Calculated properties

When CsRbSn2 (C2/c) is calculated with DFT-HSE06, the computed band gap Eg is 1.40 eV.
We ran DFT-r2SCAN on Ca4SbAsO (I4mm) and found that its computed band gap Eg is 1.50 eV.
We ran DFT-r2SCAN on LaI3 (Cmcm) and found that its computed band gap Eg is 2.36 eV. As measured, it has a band gap of 3.3 eV.
We ran DFT-HSE06 on CdB2O4 (C2/c) and found that its computed band gap Eg is 5.18 eV.
When Li2MgF4 (P4122) is calculated with r2SCAN+rVV10, the computed band gap Eg is 8.69 eV.
When NaAlTe2 (I4/mcm) is calculated with HSEsol, the computed band gap Eg is 2.01 eV.
We ran DFT-HSE06 on CsBiF6 (R-3) and found that its computed band gap Eg is 5.70 eV.
When Sr4ZnRe2O12 (R-3m) is calculated with DFT-HSE06, the computed band gap Eg is 3.28 eV.
We ran DFT-HSE06 on Sc2Th2Sn2O3 (I4/mmm) and found that its computed band gap Eg is 0.00 eV.
We ran r2SCAN+rVV10 on Cs3RbO2 (R3m) and found that its computed band gap Eg is 1.38 eV.
When Cs2MgHgF6 (P-3m1) is calculated with DFT-HSE06, the computed band gap Eg is 5.22 eV.
We ran r2SCAN+U on Fr2CoO3 (C2/m) and found that its computed band gap Eg is 1.58 eV.